Computed values

## CuInSn2 [P-6m2, #187]
PET-OMat-S (machine-learned potential) results
atomic volume: 24.3 A^3/atom

## WMo2S6 [Cm]
HSE06@PBE results
theoretical smallest direct gap: 1.955 eV

## L11 AgPt
GGA-PBE results
density: 15.34 g/cm^3
nearest-neighbor distance averaged over all atoms: 2.809 Å
unit-cell edge length a: 2.809 Å
length of lattice vector c: 14.39 Å
mean distance between the silver site and the 12 closest atoms: 2.852 Å

## ErNbO4 [I-4m2, #119], (001) plane strained biaxially by +2%, remaining dimensions unchanged
SevenNet-l3i5 (machine-learned potential) results
total energy per atom referenced to zero strain: 13.78 meV atom⁻¹
average in-plane stress (tensile positive): 7.035 GPa

## MgO3Si [Cm, #8], (100) in-plane biaxial strain of +1.5%
GGA-PBEsol results
total energy per atom referenced to zero strain: 2.427 meV atom⁻¹
average in-plane stress (tensile positive): 2.798 GPa

## MoSTe, 2D slab, +1% uniaxial strain along the shortest lattice vector
GGA-PBE results
electron band mass: 0.68 m0

## MnP-type CrP [Pnma, #62]
PET-OMat-S (machine-learned potential) results
atomic volume: 12.2 A^3/atom
observed: volume = 12.47 Å³/atom (diffraction)

## Ga3GdO6 [Cm, #8], in the InGa3O6 lattice
GGA-PBE results
lowest zone-center optical phonon frequency (negative if imaginary): -39.28 cm^-1

## rhombohedral KNbO3 [R3m, #160], 4 GPa
PW91 results
atomic volume: 12.9 A^3/atom
observed: KNbO3 (P4mm) at ambient pressure: volume = 12.98 Å³/atom (diffraction)

## Mo2N3W [P-3m1, #164]
r²SCAN results
density of states N(E) averaged over approximately E_F ± 0.4 eV: 0.455 states/eV per atom

## AgIrPt2 [C2/m, #12]
SevenNet-l3i5 (machine-learned potential) results
bulk elastic modulus: 171 GPa

## CdO4Se [Cmcm, #63], under uniaxial strain of +1.5% in the [100] direction
GGA-PBE results
unit-cell edge length a: 5.779 Å
unit-cell edge length b: 8.639 Å
length of lattice vector c: 7.317 Å
density: 4.644 g/cm^3
nearest-neighbor distance averaged over all atoms: 1.766 Å
shortest Cd–X distance (X in the first shell): 2.252 Å

## B2CoFe [P21/m, #11]
r²SCAN results
remark: doubtful: the average over energy may be far from the value at the Fermi level itself, and can even change the other way
density of states N(E) averaged over approximately E_F ± 0.2 eV: 0.305 states/eV per atom

## Cu2O [Pn-3m, #224], under +3% shear between [001] and [110]
r²SCAN+D4 results
remark: doubtful
direction-averaged hole mass m_h (harmonic mean): 0.542 m0
observed: unstrained Cu2O (Pn-3m): hole mass = 0.58 m_e (cyclotron resonance)

## InNPSc [P3m1, #156], (0001) in-plane biaxial strain of +2.25%
WC results
atomic volume: 19.6 A^3/atom

## ordered MoS0.5Se1.5 [Pmn21, #31]
r²SCAN+D3(BJ) results
unit-cell edge length a: 3.268 Å
unit-cell edge length b: 5.657 Å
length of lattice vector c: 12.86 Å
density: 6.437 g/cm^3
nearest-neighbor distance averaged over all atoms: 2.463 Å
shortest S–X distance (X in the first shell): 2.400 Å

## CsICl2 [R-3m]
MACE-MPA-0 (machine-learned potential) results
formation enthalpy: -1.28 eV/atom
observed: formation enthalpy = -511 kJ/mol (powder, reaction calorimetry with aqueous silver nitrate)

## B2AsSb [P3m1], -1.6% biaxial strain in the (0001) plane
PET-OMAD-S (machine-learned potential) results
atomic volume: 15.3 A^3/atom

## GeHfO6Ta [Imm2, #44], 10 GPa
r²SCAN results
d_max from O to its first coordination shell: 2.530 Å
relative volume change: -3.885 %

## NaLiNb2O6 [R3], +0.5% biaxial strain in the (0001) plane
MACE-MPA-0 (machine-learned potential) results
atomic volume: 12.1 A^3/atom

## IrMnTi2 [P4/mmm, #123]
r²SCAN results
mean magnitude of the group velocity on the Fermi surface: 4.080 10⁵ m/s

## ordered Sc2Ga0.5Al0.5As3 [P3m1, #156]
GGA-PBEsol results
theoretical band gap E_g: 0.86 eV

## antifluorite Cl6K2Pt [Fm-3m, #225]
MACE-MPA-0 (machine-learned potential) results
atomic volume: 28.4 A^3/atom
observed: volume = 25.28 Å³/atom (120 K, diffraction)

## AlGaMg3O6 [R3m, #160], under uniaxial strain of +0.5% in the [0001] direction
r²SCAN+rVV10 results
total energy per atom referenced to zero strain: 0.201 meV atom⁻¹
uniaxial stress (tension positive): 1.117 GPa